Computed values

Within GGA-PBEsol, scheelite-type calcium molybdate is found to have an average volume per atom of 12.7 Å3/atom. Experimentally, it has a volume of 12.99 Å³/atom (298 K, diffraction).

YCo2In in Pmma was studied in r²SCAN (remark: doubtful), where its average volume per atom equals 18.1 Å3/atom.

Nb5Ru3 in P4/mmm was studied in PET-OMAD-S (machine-learned potential), where its average volume per atom equals 16.0 Å3/atom.

MgCdTe2 in C2/m was studied in r²SCAN, where its average volume per atom equals 27.3 Å3/atom.

Within PET-OMat-S (machine-learned potential), LaIr2Al2 in P4/nmm is found to have an average volume per atom of 19.1 Å3/atom.

Within GGA-PBEsol, TlPbBr3 in Cmcm is found to have an average volume per atom of 33.5 Å3/atom.

Within r²SCAN, Co3Cu in P-6m2 is found to have an average volume per atom of 10.9 Å3/atom.

Within r2SCAN+rVV10, La3Pt2NiZnSn2 in Amm2 is found to have an average volume per atom of 22.3 Å3/atom.

LaCeNi2Bi2 in P-4m2 was studied in PET-OMat-S (machine-learned potential), where its average volume per atom equals 24.7 Å3/atom.

InAlS2 in P-1 was studied in PET-OMat-S (machine-learned potential), where its average volume per atom equals 26.2 Å3/atom.

Within GFN1-xTB (tight binding), GaAl2As3 in Cm is found to have an average volume per atom of 22.4 Å3/atom.

ZnLuAlSeTe3 in P1 was studied in GGA-PBEsol, where its average volume per atom equals 31.2 Å3/atom.

Zr3S5Te in R3 was studied in PET-OMat-S+D3(BJ) (machine-learned potential), where its average volume per atom equals 23.4 Å3/atom.

marcasite-type ruthenium dinitride was studied in PET-OMAD-S (machine-learned potential), where its average volume per atom equals 8.8 Å3/atom.

nickel(II) chloride in P6_3mc was studied in LDA, where its average volume per atom equals 18.0 Å3/atom. In the lab, NiCl2 (R-3m) shows a volume of 20.31 Å³/atom (diffraction).

W2S3Te in P2/m was studied in rVV10, where its average volume per atom equals 20.5 Å3/atom.